When cadmium telluride (biaxially strained by -1% in the (001) plane) is calculated with DFT (PBEsol), the shear modulus (Hill average) is 13.92 GPa, the Young's modulus (Hill average) is 37.67 GPa, the energy relative to the unstrained cell is 0.972 meV/atom, the mean in-plane stress, positive in tension is -0.417 GPa and the Poisson's ratio (Hill average) is 0.353. Experiment gives unstrained CdTe (F-43m) a shear modulus of 14 GPa (polycrystal, 298 K), a Young's modulus of 35.9 GPa (ceramic, 298 K, hot pressed) and a Poisson's ratio of 0.4. When SnSi3 [P3m1] (-0.8% biaxial strain in the (0001) plane) is calculated with DFT (PBEsol), the bulk modulus is 78 GPa. We ran GFN1-xTB (tight binding) on zinc-blende AlP [F-43m] (-2% uniaxial strain along [001]) and found that its energy relative to the unstrained cell is 1.746 meV/atom and its uniaxial stress, positive in tension is -1.282 GPa. When HfZrTi2N4 [I-4m2] is calculated with DFT (PBEsol), the lattice constant a is 4.394 Å, the lattice constant c is 8.741 Å, the density is 8.292 g/cm³ and the mean distance to the nearest neighbour is 2.160 Å. When sodium lanthanum oxide [R-3m] is calculated with PET-OMAD-S (machine-learned potential), the bulk modulus is 185 GPa. When niobium is calculated with PET-OMAD-S (machine-learned potential), the Poisson's ratio (Hill average) is 0.428, the longitudinal speed of sound in a polycrystal is 4.486 km/s, the transverse speed of sound in a polycrystal is 1.589 km/s and the elastic Debye temperature is 206.8 K. Experimentally, it has a Poisson's ratio of 0.38, a longitudinal speed of sound of 4.92 km/s (polycrystal, 293 K), a transverse speed of sound of 2090 m/s and a Debye temperature of 276 K (bcc). We ran PET-OMAD-S (machine-learned potential) on AlB2-type vanadium diboride (at 10 GPa) (remark: without LO-TO splitting) and found that its top optical phonon is 972 cm⁻¹. We ran AM05 on B2 AlIr [Pm-3m] (at 6 GPa) and found that its volume is 13.0 Å³ per atom. When rutile ruthenium dioxide (biaxially strained by +3% in the (001) plane) is calculated with DFT (r2SCAN), the volume is 10.8 Å³ per atom. Measurements on unstrained RuO2 (P42/mnm) find a volume of 10.45 Å³/atom (diffraction). We ran DFT (PBE) on kotulskite (palladium monotelluride) [P6$_3$/mmc] (at 3 GPa) and found that its density of states within about 0.2 eV of the Fermi level is 0.482 states/eV per atom and its mean Fermi velocity is 5.910 10⁵ m/s. When Al$_3$NiPtRh [P4mm] is calculated with DFT (PBEsol), the density is 9.264 g/cm³, the mean distance to the nearest neighbour is 2.541 Å, the lattice constant a is 2.931 Å, the lattice constant c is 9.133 Å and the mean distance from the Rh site to its 14 nearest neighbours is 2.741 Å. We ran DFT (PBEsol) on B2 rhodium aluminide and found that its volume is 13.1 Å³ per atom. When β-silver iodide is calculated with PBEsol+D3 (remark: without LO-TO splitting), the top optical phonon is 140 cm⁻¹. When AgI (P63mc) is measured, the highest zone-centre phonon is 112 cm⁻¹ (nanostructure, Raman scattering). We ran DFT (PBEsol) on SnAg$_2$Au [P-6m2] and found that its energy of formation is 0.05 eV per atom. We ran HSE06@PBE on LiBGeO$_4$ [I-4] (at 3 GPa) and found that its computed band gap is 6.81 eV. When GaBPSb [P3m1] (uniaxial strain ε = -3% along [0001]) is calculated with HSE06@PBE, the computed smallest direct gap is 1.283 eV. When HgBeS$_2$ [R3m] (uniaxial strain ε = +1.2% along [0001]) is calculated with DFT (PBE), the computed smallest direct gap is 0.857 eV. When γ-titanium aluminide [P4/mmm] (at 2 GPa) is calculated with EAM (force field), the lowest optical phonon at the zone centre (negative if imaginary) is 282.8 cm⁻¹. When ceria (CeO2) [Fm-3m] is calculated with WC (remark: doubtful), the mean electron mass is 3.45 electron masses. When titanium nitride is calculated with optB88-vdW, the volume is 9.6 Å³ per atom. Experiment gives TiN (Fm-3m) a volume of 9.51 Å³/atom (diffraction). We ran DFT (PBEsol) on SnCdS$_2$ [R3m] and found that its energy of formation is -0.37 eV per atom. When AuAg$_2$Ge [F-43m] is calculated with DFT (r2SCAN), the energy of formation is 0.10 eV per atom. We ran GW (G₀W₀@PBE) on rock-salt lead telluride and found that its computed band gap is 1.07 eV. Experiment gives it a band gap of 0.3 eV (rock-salt). We ran DFT (PBEsol) on BeLiSb [P4/nmm] and found that its elastic constant C13 is 19.17 GPa, its elastic constant C33 is 61.21 GPa, its elastic constant C44 is 23.68 GPa, its Poisson's ratio (Hill average) is 0.271, its longitudinal speed of sound in a polycrystal is 4.109 km/s and its transverse speed of sound in a polycrystal is 2.304 km/s.